DFT results

crystal; symmetry; case; method; calculated band gap [eV]; measured
NiAs-type magnesium telluride; P63/mmc, No. 194; uniaxial strain ∥ [1-100]: +1%, transverse dimensions constant; SCAN0; 2.4; unstrained MgTe (F-43m): band gap = 3.5 eV (quoted in the Experimental column of Table 1)